DFT results

Compound & Symmetry & System & experimental value & Functional & Remark & Result \\
\hline
CaPd5 & P6/mmm, hexagonal & under biaxial strain of -1.6% in the (0001) plane & unstrained CaPd5 (P6/mmm): volume = 16.15 Å³/atom (diffraction) & GGA-PBEsol & - & volume per atom 17 Å³ per atom \\
Ta2W3CN4 & P-6m2, hexagonal & under biaxial strain of -2% in the (11-20) plane & - & r2SCAN meta-GGA & - & theoretical electronic band gap 0.0 eV \\
ordered Mg0.25Cd0.5Zn0.25S & P3m1, trigonal & under biaxial strain of +0.5% in the (0001) plane & - & PBEsol+D3(BJ) & - & theoretical minimum direct band gap 1.511 eV \\
ZrSnS4 & - & two-dimensional crystal, isotropic in-plane strain of -0.5% & - & DFT-LDA & - & strain energy 0.533 meV atom⁻¹; average in-plane stress σ_2D (+ tensile, − compressive) -0.457 N/m \\
LaPbAlTiO6 & P4_2/mmc, tetragonal & -3% (001) biaxial strain, out-of-plane dimension fixed & - & PET-MAD-S 1.6 (machine-learned potential) & - & strain energy 31.46 meV atom⁻¹; avg. in-plane stress (+ = tension) -15.87 GPa \\
Ti4AlC2Sn & P-6m2 & +2.25% shear strain between [11-20] and [0001] & - & PET-OMat-S (machine-learned potential) & - & strain energy 2.265 meV atom⁻¹; shear stress σ_s 2.222 GPa \\
PbGa2O4 & Cc & +1.5% biaxial strain in the (001) plane, other dimensions held & - & GGA-PBE & doubtful & conduction-band effective mass 0.82 mₑ \\
B3NP2 & Imm2, orthorhombic & - & - & GGA-PBE & doubtful: it includes the strain energy of another functional's geometry & formation energy -0.4 eV per atom \\
TaWMo2Se8 & Cm, monoclinic & under uniaxial strain of +2.25% in the [010] direction & - & GFN1-xTB (tight binding) & - & volume per atom 19 Å³ per atom \\
orthorhombic nickel monosilicide & Pnma, orthorhombic & under uniaxial strain of -1.2% in the [001] direction & unstrained NiSi (Pnma): volume = 12.10 Å³/atom (diffraction) & GFN1-xTB (tight binding) & doubtful: it relaxed to a cell whose proportions differ from the given one's by over 8% & volume per atom 14 Å³ per atom \\
ordered SnS1.5Te0.5 & P3m1, trigonal & - & - & PBE+D3(BJ) & - & volume per atom 24 Å³ per atom \\
hafnium(IV) selenide & - & two-dimensional crystal, uniaxial ΔL/L_0 = +2.4% along the in-plane direction orthogonal to a shortest lattice vector & - & GGA-PBE & - & ionization energy 5.8 eV \\
ordered Hf0.25Zr0.5Ti0.25O2 & Pm, monoclinic & under biaxial strain of -1.2% in the (001) plane & - & GGA-PBEsol & - & longest Zr bond length in the first coordination shell 2.260 Å; (001) out-of-plane strain 1.058 % \\
ScBi2FeO6 & R3, rhombohedral & - & - & GGA-PBEsol & doubtful: it includes the strain energy of another functional's geometry & formation energy -1.8 eV per atom \\
indium monoantimonide-I & - & - & microindentation hardness = 217 kgf/mm² (zincblende, polycrystal), longitudinal speed of sound = 3.8 km/s, transverse speed of sound = 1.91 km/s (293 K), Debye temperature = 200 K (zincblende, from elastic constants) & MACE-MPA-0 (machine-learned potential) & - & empirically predicted hardness H_V 2.553 GPa; polycrystalline longitudinal sound velocity 3.397 km/s; shear sound speed (polycrystalline) 1.763 km/s; θ_D from elastic constants 177.7 K \\
HfZrSe4 & - & sheet & - & r2SCAN meta-GGA & - & conduction band minimum below the vacuum level 5.1 eV \\